DFT results

## TeI4 (tellurium tetraiodide) (I4_1/amd), +0.75% uniaxial strain along [001]
r2SCAN+D3(BJ) results
lattice constant a: 16.95 Å
lattice constant c: 11.94 Å
density: 4.919 g/cm³
mean distance to the nearest neighbour: 2.870 Å
shortest distance from Te to its first shell of neighbours: 2.774 Å
longest distance from Te to its first shell of neighbours: 2.788 Å
measured: unstrained TeI4 (tetragonal, I41/amd): a = 16.12, c = 11.2 Å (X-ray diffraction), density = 5.7 g/cm³

## Hf3Mn2Ag (P4/mmm), at 5 GPa
r2SCAN meta-GGA results
lattice constant a: 3.127 Å
lattice constant c: 10.04 Å
density: 12.73 g/cm³
mean distance to the nearest neighbour: 2.705 Å
shortest distance from Hf to its first shell of neighbours: 2.630 Å
longest distance from Hf to its first shell of neighbours: 3.127 Å

## Mn3Fe2Ni2 (Imm2), at 15 GPa
DFT (PBEsol) results
remark: doubtful
lattice constant a: 2.374 Å
lattice constant b: 3.458 Å
lattice constant c: 16.76 Å
density: 9.508 g/cm³
mean distance to the nearest neighbour: 2.371 Å
shortest distance from Ni to its first shell of neighbours: 2.364 Å

## CsCo2Se2 (I4/mmm)
DFT (PBEsol) results
lattice constant a: 3.839 Å
lattice constant c: 14.23 Å
density: 6.471 g/cm³
mean distance to the nearest neighbour: 2.557 Å
measured: a = 3.842, c = 15.041 Å (100 K, neutron powder diffraction)

## SiMnSe4 (C2/m), +1% biaxial strain in the (100) plane
rVV10 results
lattice constant a: 13.08 Å
lattice constant b: 3.588 Å
lattice constant c: 6.319 Å
density: 5.089 g/cm³
mean distance to the nearest neighbour: 2.506 Å
shortest distance from Se to its first shell of neighbours: 2.504 Å

## Hf4Se5S3 (Pm), Pm order with 54% unlike pairs
HSE06+D3 results
lattice constant a: 6.389 Å
lattice constant b: 3.691 Å
lattice constant c: 12.85 Å
density: 6.708 g/cm³
mean distance to the nearest neighbour: 2.585 Å
β of the conventional cell: 100.1 °

## LaTeO (Cmce), +1% biaxial strain in the (001) plane
r2SCAN meta-GGA results
lattice constant a: 14.26 Å
lattice constant b: 6.421 Å
lattice constant c: 6.301 Å
density: 6.506 g/cm³
mean distance to the nearest neighbour: 2.558 Å
shortest distance from O to its first shell of neighbours: 2.438 Å

## LaYAsSb (R3m)
r2SCAN meta-GGA results
lattice constant a: 4.374 Å
lattice constant c: 21.56 Å
density: 5.920 g/cm³
mean distance to the nearest neighbour: 3.042 Å

## ordered Hf0.5Zr0.25Ti0.25N (Pmmm)
r2SCAN meta-GGA results
lattice constant a: 3.165 Å
lattice constant b: 4.487 Å
lattice constant c: 6.332 Å
density: 10.19 g/cm³
mean distance to the nearest neighbour: 2.212 Å

## InGaAlTe4 (I-4)
DFT (PBEsol) results
lattice constant a: 6.751 Å
lattice constant c: 9.875 Å
density: 5.328 g/cm³
mean distance to the nearest neighbour: 2.681 Å

## Sb4MnSe8 (R-3m), +2.4% biaxial strain in the (0001) plane
DFT (PBEsol) results
lattice constant a: 7.970 Å
lattice constant c: 18.11 Å
density: 5.869 g/cm³
mean distance to the nearest neighbour: 2.710 Å
shortest distance from Sb to its first shell of neighbours: 2.818 Å
longest distance from Sb to its first shell of neighbours: 2.905 Å

## TaTiIr10 (Pmmm), -2% biaxial strain in the (001) plane
r2SCAN meta-GGA results
lattice constant a: 3.792 Å
lattice constant b: 3.798 Å
lattice constant c: 11.85 Å
density: 20.93 g/cm³
mean distance to the nearest neighbour: 2.684 Å
shortest distance from Ti to its first shell of neighbours: 2.683 Å

## Ti5C4N (Immm), +1.5% biaxial strain in the (010) plane
r2SCAN meta-GGA results
lattice constant a: 3.097 Å
lattice constant b: 4.279 Å
lattice constant c: 15.49 Å
density: 4.875 g/cm³
mean distance to the nearest neighbour: 2.139 Å
shortest distance from N to its first shell of neighbours: 2.139 Å

## Ba3MgTa2O9 (P-3m1)
HSE06 hybrid DFT results
lattice constant a: 5.773 Å
lattice constant c: 7.094 Å
density: 7.642 g/cm³
mean distance to the nearest neighbour: 2.160 Å
shortest distance from Ba to its first shell of neighbours: 2.874 Å
longest distance from Ba to its first shell of neighbours: 2.911 Å
measured: a = 5.782, c = 7.067 Å (trigonal), density = 7.637 g/cm³ (hexagonal perovskite, ceramic, X-ray density)

## Ta5Ga6 (Cmmm), at 10 GPa
r2SCAN meta-GGA results
lattice constant a: 4.350 Å
lattice constant b: 27.52 Å
lattice constant c: 2.816 Å
density: 13.04 g/cm³
mean distance to the nearest neighbour: 2.581 Å
shortest distance from Ga to its first shell of neighbours: 2.373 Å

## ordered Cd0.5Zn0.5Se (P3m1), -2.4% biaxial strain in the (0001) plane
DFT (PBEsol) results
lattice constant a: 4.029 Å
lattice constant c: 6.962 Å
density: 5.696 g/cm³
mean distance to the nearest neighbour: 2.475 Å
shortest distance from Zn to its first shell of neighbours: 2.429 Å
longest distance from Zn to its first shell of neighbours: 2.459 Å

## RuRhCo2Al4 (I4/mmm), +1.5% biaxial strain in the (001) plane
r2SCAN meta-GGA results
lattice constant a: 4.184 Å
lattice constant c: 11.47 Å
density: 7.111 g/cm³
mean distance to the nearest neighbour: 2.523 Å
shortest distance from Ru to its first shell of neighbours: 2.559 Å
longest distance from Ru to its first shell of neighbours: 2.559 Å

## MnHgF2 (C2/m), +2% biaxial strain in the (001) plane
DFT (PBEsol) results
lattice constant a: 15.41 Å
lattice constant b: 3.366 Å
lattice constant c: 5.880 Å
density: 6.459 g/cm³
mean distance to the nearest neighbour: 2.452 Å
shortest distance from Hg to its first shell of neighbours: 3.366 Å

## Na2Co2O3F2 (C2)
PBE+U results
lattice constant a: 11.22 Å
lattice constant b: 8.031 Å
lattice constant c: 5.908 Å
β of the conventional cell: 90.70 °

## Ir7Ni3 (C2/m), +2.25% biaxial strain in the (001) plane
DFT (PBEsol) results
lattice constant a: 13.82 Å
lattice constant b: 3.834 Å
lattice constant c: 5.225 Å
density: 18.74 g/cm³
mean distance to the nearest neighbour: 2.602 Å
shortest distance from Ir to its first shell of neighbours: 2.599 Å

## Ru3Co2Al5 (R-3m)
r2SCAN meta-GGA results
lattice constant a: 4.137 Å
lattice constant c: 25.37 Å
density: 7.366 g/cm³
mean distance to the nearest neighbour: 2.512 Å
shortest distance from Co to its first shell of neighbours: 2.507 Å
longest distance from Co to its first shell of neighbours: 2.561 Å

## ordered Hf2.5Zr0.5ZnO (Amm2), at 16 GPa
r2SCAN meta-GGA results
lattice constant a: 8.518 Å
lattice constant b: 3.280 Å
lattice constant c: 10.71 Å
density: 12.72 g/cm³
mean distance to the nearest neighbour: 2.298 Å
shortest distance from Zr to its first shell of neighbours: 2.224 Å

## D019 Ni3In, -2.4% uniaxial strain along [0001]
r2SCAN meta-GGA results
lattice constant a: 5.329 Å
lattice constant c: 4.084 Å
density: 9.619 g/cm³
mean distance to the nearest neighbour: 2.516 Å
shortest distance from Ni to its first shell of neighbours: 2.480 Å
longest distance from Ni to its first shell of neighbours: 2.848 Å
measured: unstrained Ni3In (Ni3Sn type, P63/mmc): a = 5.32, c = 4.24 Å

## C14H4S12 (P-1), -1.2% biaxial strain in the (010) plane
r2SCAN+D3(BJ) results
lattice constant a: 6.072 Å
lattice constant b: 6.423 Å
lattice constant c: 12.18 Å
density: 2.066 g/cm³
mean distance to the nearest neighbour: 1.437 Å
shortest distance from H to its first shell of neighbours: 1.083 Å

## CoNi2Cu3Al6 (Pm), +1.5% biaxial strain in the (001) plane
DFT (PBEsol) results
lattice constant a: 6.595 Å
lattice constant b: 2.935 Å
lattice constant c: 8.146 Å
density: 5.925 g/cm³
mean distance to the nearest neighbour: 2.494 Å
shortest distance from Ni to its first shell of neighbours: 2.470 Å

## WAlO4 (Pmmm)
r2SCAN meta-GGA results
lattice constant a: 2.893 Å
lattice constant b: 6.469 Å
lattice constant c: 6.565 Å
density: 7.429 g/cm³
mean distance to the nearest neighbour: 1.921 Å
measured: WAlO4 (C2/m): density = 7.69 g/cm³ (single crystal)

## Sr2AgHgBi2 (P3m1)
r2SCAN meta-GGA results
lattice constant a: 4.917 Å
lattice constant c: 18.19 Å
density: 7.861 g/cm³
mean distance to the nearest neighbour: 3.097 Å
shortest distance from Ag to its first shell of neighbours: 2.840 Å
longest distance from Ag to its first shell of neighbours: 2.844 Å

## Au3Pt4Si (P4/mmm), at 9 GPa
r2SCAN meta-GGA results
remark: doubtful
lattice constant a: 2.868 Å
lattice constant c: 14.74 Å

## Fe2PtAl3 (P4/mmm)
r2SCAN meta-GGA results
lattice constant a: 2.912 Å
lattice constant c: 8.726 Å
density: 8.698 g/cm³
mean distance to the nearest neighbour: 2.476 Å
shortest distance from Al to its first shell of neighbours: 2.428 Å
longest distance from Al to its first shell of neighbours: 2.912 Å

## CuInBr4 (C2/m), -1.2% biaxial strain in the (100) plane
r2SCAN+D3(BJ) results
lattice constant a: 12.75 Å
lattice constant b: 3.833 Å
lattice constant c: 6.557 Å
density: 5.240 g/cm³
mean distance to the nearest neighbour: 2.646 Å
shortest distance from Cu to its first shell of neighbours: 2.651 Å

## ZnSnAs2 (zinc tin arsenide) (Fdd2)
r2SCAN meta-GGA results
lattice constant a: 8.294 Å
lattice constant b: 8.299 Å
lattice constant c: 11.76 Å
density: 5.482 g/cm³
mean distance to the nearest neighbour: 2.505 Å
measured: ZnSnAs2 (chalcopyrite, I-42d): density = 5.534 g/cm³ (X-ray)

## Zr3HfSe2Te6 (P2/m), +1.2% biaxial strain in the (010) plane
r2SCAN+rVV10 results
lattice constant a: 9.606 Å
lattice constant b: 3.927 Å
lattice constant c: 9.732 Å
density: 6.223 g/cm³
mean distance to the nearest neighbour: 2.807 Å
shortest distance from Te to its first shell of neighbours: 2.884 Å